First-principles data

[rigid-ion Morse (force field)] Zn4GeSiO8 (space group I-4, tetragonal): single-crystal elastic constant C44 = 69.06 GPa, Hill-averaged Poisson ratio = 0.363, aggregate compressional wave velocity V_P = 6.218 km s⁻¹, polycrystalline transverse sound velocity = 2.883 km s⁻¹, elastic Debye temperature θ_D = 425.9 K
[SevenNet-0 (machine-learned potential)] ZrSn3S7Te (space group R3m, rhombohedral): single-crystal elastic constant C44 = 12.00 GPa, Hill-averaged Poisson ratio = 0.296, aggregate compressional wave velocity V_P = 3.292 km s⁻¹, polycrystalline transverse sound velocity = 1.772 km s⁻¹, elastic Debye temperature θ_D = 200.8 K
[SevenNet-l3i5 (machine-learned potential)] Pb4SnSe5 (space group I4/mmm, tetragonal): single-crystal elastic constant C44 = 12.70 GPa, Hill-averaged Poisson ratio = 0.298, aggregate compressional wave velocity V_P = 3.143 km s⁻¹, polycrystalline transverse sound velocity = 1.687 km s⁻¹, elastic Debye temperature θ_D = 181.2 K
[MACE-MPA-0 (machine-learned potential)] rutile SnO2 (space group P42/mnm), started as rutile: single-crystal elastic constant C44 = 86.02 GPa [expt.: C44 = 103 GPa (single crystal, ultrasonic pulse superposition)]
[SevenNet-l3i5 (machine-learned potential)] AuCuSnBi (space group P3m1): single-crystal elastic constant C44 = 20.63 GPa, Hill-averaged Poisson ratio = 0.401, aggregate compressional wave velocity V_P = 3.013 km s⁻¹, polycrystalline transverse sound velocity = 1.224 km s⁻¹, elastic Debye temperature θ_D = 145.4 K
[PET-OMAD-S (machine-learned potential)] chalcopyrite copper indium ditelluride: single-crystal elastic constant C44 = 25.77 GPa, Hill-averaged Poisson ratio = 0.333, aggregate compressional wave velocity V_P = 3.467 km s⁻¹, polycrystalline transverse sound velocity = 1.735 km s⁻¹, elastic Debye temperature θ_D = 187.0 K [expt.: Poisson's ratio = 0.313, longitudinal speed of sound = 3.516 km/s (polycrystal, 295 K, ultrasonic pulse-echo), transverse speed of sound = 1.853 km/s (polycrystal, 295 K, ultrasonic pulse-echo), Debye temperature = 195 K (chalcopyrite)]
[SevenNet-l3i5 (machine-learned potential)] AlGaSb2 (space group P4/mmm): single-crystal elastic constant C44 = 13.00 GPa, Hill-averaged Poisson ratio = 0.348, aggregate compressional wave velocity V_P = 3.865 km s⁻¹, polycrystalline transverse sound velocity = 1.865 km s⁻¹, elastic Debye temperature θ_D = 216.8 K
[PET-OMAD-S (machine-learned potential)] YSc2Al3N6 (space group P3m1, trigonal): single-crystal elastic constant C44 = 130.1 GPa, Hill-averaged Poisson ratio = 0.223, aggregate compressional wave velocity V_P = 9.305 km s⁻¹, polycrystalline transverse sound velocity = 5.558 km s⁻¹, elastic Debye temperature θ_D = 844.1 K
[MACE-MPA-0 (machine-learned potential)] ScInAlN3 (space group P3m1, trigonal): single-crystal elastic constant C44 = 99.26 GPa, Hill-averaged Poisson ratio = 0.273, aggregate compressional wave velocity V_P = 7.803 km s⁻¹, polycrystalline transverse sound velocity = 4.358 km s⁻¹, elastic Debye temperature θ_D = 649.7 K
[PET-OMat-S (machine-learned potential)] calcite-type VBO3 (space group R-3c): single-crystal elastic constant C44 = 68.49 GPa, Hill-averaged Poisson ratio = 0.315, aggregate compressional wave velocity V_P = 8.681 km s⁻¹, polycrystalline transverse sound velocity = 4.514 km s⁻¹, elastic Debye temperature θ_D = 712.7 K
[MACE-MPA-0+D3(BJ) (machine-learned potential)] Mg2SnGeO6 (space group R3, rhombohedral): single-crystal elastic constant C44 = 102.9 GPa
[GFN1-xTB (tight binding)] hexagonal-diamond germanium (space group P63/mmc, hexagonal): single-crystal elastic constant C44 = 27.37 GPa
[PET-OMAD-S (machine-learned potential)] SnCdSeTe (space group R3m): single-crystal elastic constant C44 = 21.05 GPa, Hill-averaged Poisson ratio = 0.360, aggregate compressional wave velocity V_P = 3.267 km s⁻¹, polycrystalline transverse sound velocity = 1.527 km s⁻¹, elastic Debye temperature θ_D = 171.6 K
[PET-OMat-S (machine-learned potential)] Al5P2As3 (space group R3m, rhombohedral): single-crystal elastic constant C44 = 37.56 GPa
[PET-OMat-S (machine-learned potential)] NaSi5 (space group P-421m): single-crystal elastic constant C44 = 36.31 GPa, Hill-averaged Poisson ratio = 0.227, aggregate compressional wave velocity V_P = 7.288 km s⁻¹, polycrystalline transverse sound velocity = 4.329 km s⁻¹, elastic Debye temperature θ_D = 541.2 K
[DFT-PBEsol] gold (space group Fm-3m, cubic): single-crystal elastic constant C44 = 37.66 GPa, Hill-averaged Poisson ratio = 0.430, aggregate compressional wave velocity V_P = 3.307 km s⁻¹, polycrystalline transverse sound velocity = 1.159 km s⁻¹, elastic Debye temperature θ_D = 151.7 K [expt.: C44 = 45.4 GPa (single crystal, 0 K), Poisson's ratio = 0.42 (fcc, as drawn), longitudinal speed of sound = 3.24 km/s (polycrystal, 295 K), transverse speed of sound = 1.2 km/s (approximate), Debye temperature = 165 K (fcc)]
[rigid-ion Morse (force field)] Ca3Fe2O6 (space group I4/mmm, tetragonal): single-crystal elastic constant C44 = 43.02 GPa, Hill-averaged Poisson ratio = 0.328, aggregate compressional wave velocity V_P = 7.031 km s⁻¹, polycrystalline transverse sound velocity = 3.556 km s⁻¹, elastic Debye temperature θ_D = 513.5 K
[PET-OMAD-S (machine-learned potential)] LiMoS2 (space group R-3m): single-crystal elastic constant C44 = 39.99 GPa, Hill-averaged Poisson ratio = 0.282, aggregate compressional wave velocity V_P = 5.393 km s⁻¹, polycrystalline transverse sound velocity = 2.972 km s⁻¹, elastic Debye temperature θ_D = 401.8 K
[DFT (r2SCAN)] fcc hafnium metal: single-crystal elastic constant C44 = 71.19 GPa, Hill-averaged Poisson ratio = 0.298, aggregate compressional wave velocity V_P = 3.578 km s⁻¹, polycrystalline transverse sound velocity = 1.918 km s⁻¹, elastic Debye temperature θ_D = 225.7 K [expt.: Hf (P63/mmc): Poisson's ratio = 0.29 (298 K), longitudinal speed of sound = 3840 m/s (polycrystal), Debye temperature = 252 K (compiled low-temperature limit); Hf (hcp, P63/mmc): transverse speed of sound = 2000 m/s, or 2 km/s]
[MACE-MPA-0 (machine-learned potential)] RuFe2Pd (space group P4/mmm, tetragonal): single-crystal elastic constant C44 = 108.3 GPa
[DFT-PBE] fcc elemental rhodium: single-crystal elastic constant C44 = 185.6 GPa, Hill-averaged Poisson ratio = 0.251, aggregate compressional wave velocity V_P = 6.164 km s⁻¹, polycrystalline transverse sound velocity = 3.553 km s⁻¹, elastic Debye temperature θ_D = 486.7 K [expt.: C44 = 184.1 GPa (single crystal, 300 K), Poisson's ratio = 0.26 (polycrystal, 295 K), longitudinal speed of sound = 6190 m/s (fcc, 293 K), transverse speed of sound = 3.64 km/s (polycrystal), Debye temperature = 500 K (fcc, calorimetric, low-temperature limit)]
[PET-OMAD-S (machine-learned potential)] niobium monoarsenide (space group I41md, tetragonal): single-crystal elastic constant C44 = 76.39 GPa
[SevenNet-l3i5 (machine-learned potential)] HfNbCN (space group P4/mmm, tetragonal): single-crystal elastic constant C44 = 106.3 GPa, Hill-averaged Poisson ratio = 0.295, aggregate compressional wave velocity V_P = 6.619 km s⁻¹, polycrystalline transverse sound velocity = 3.570 km s⁻¹, elastic Debye temperature θ_D = 524.4 K
[SevenNet-0 (machine-learned potential)] ZrSiC2 (space group P3m1, trigonal): single-crystal elastic constant C44 = 42.66 GPa, Hill-averaged Poisson ratio = 0.352, aggregate compressional wave velocity V_P = 7.664 km s⁻¹, polycrystalline transverse sound velocity = 3.664 km s⁻¹, elastic Debye temperature θ_D = 517.6 K
[DFT (r2SCAN)] fcc copper: single-crystal elastic constant C44 = 89.86 GPa, Hill-averaged Poisson ratio = 0.342, aggregate compressional wave velocity V_P = 5.077 km s⁻¹, polycrystalline transverse sound velocity = 2.488 km s⁻¹, elastic Debye temperature θ_D = 368.8 K [expt.: C44 = 75.8 GPa (fcc, single crystal, listed beside 0 K calculations), Poisson's ratio = 0.35 (fcc, 293 K), longitudinal speed of sound = 4.7 km/s (polycrystal, 293 K), transverse speed of sound = 2.27 km/s (approximate), Debye temperature = 315 K (fcc)]
[DFT-PBEsol] cubic tantalum(IV) carbide: single-crystal elastic constant C44 = 180.3 GPa, Hill-averaged Poisson ratio = 0.230, aggregate compressional wave velocity V_P = 6.664 km s⁻¹, polycrystalline transverse sound velocity = 3.944 km s⁻¹, elastic Debye temperature θ_D = 585.3 K [expt.: C44 = 190 GPa (B1, single crystal, neutron data), Poisson's ratio = 0.24 (298 K), Debye temperature = 616 K (calorimetric, per gram-atom of alloy, low-temperature heat capacity)]
[PET-OMAD-S+D3(BJ) (machine-learned potential)] MgCd2Te3 (space group P63mc, hexagonal): single-crystal elastic constant C44 = 9.40 GPa, Hill-averaged Poisson ratio = 0.380, aggregate compressional wave velocity V_P = 3.265 km s⁻¹, polycrystalline transverse sound velocity = 1.438 km s⁻¹, elastic Debye temperature θ_D = 151.1 K
[MACE-MPA-0 (machine-learned potential)] RuNiCuAl2 (space group I4mm, tetragonal): single-crystal elastic constant C44 = 99.09 GPa, Hill-averaged Poisson ratio = 0.330
[SevenNet-0 (machine-learned potential)] LaErPAs (space group R3m, rhombohedral): single-crystal elastic constant C44 = 44.84 GPa
[GFN1-xTB (tight binding)] Ga4AlP5 (space group R3m): single-crystal elastic constant C44 = 34.71 GPa, Hill-averaged Poisson ratio = 0.261, theoretical Vickers hardness (H_v, empirical model) = 5.885 GPa, aggregate compressional wave velocity V_P = 5.924 km s⁻¹, polycrystalline transverse sound velocity = 3.368 km s⁻¹, elastic Debye temperature θ_D = 396.2 K
[r²SCAN+D3(BJ)] Hg2Cd4Se3Te3 (space group P3m1) (remark: doubtful): single-crystal elastic constant C44 = 11.19 GPa, Hill-averaged Poisson ratio = 0.383, aggregate compressional wave velocity V_P = 3.116 km s⁻¹, polycrystalline transverse sound velocity = 1.359 km s⁻¹, elastic Debye temperature θ_D = 144.6 K
[DFT-PBEsol] YPdSn (space group F-43m, cubic): single-crystal elastic constant C44 = 23.00 GPa, Hill-averaged Poisson ratio = 0.358, aggregate compressional wave velocity V_P = 4.208 km s⁻¹, polycrystalline transverse sound velocity = 1.977 km s⁻¹, elastic Debye temperature θ_D = 231.5 K